DFT results

When PbO2 (I4_1/amd, tetragonal) is calculated with RPA@r²SCAN, the E_f is -0.86 eV atom⁻¹. Measurements on PbO2 (rutile, P42/mnm) find a formation enthalpy of -277 kJ/mol (298 K).
When B11 TiAu (P4/nmm) (+3% biaxial strain in the (110) plane) is calculated with AM05, the volume is 17.1 Å³/atom. Experimentally, unstrained TiAu (Pm-3m) has a volume of 17.23 Å³/atom (diffraction).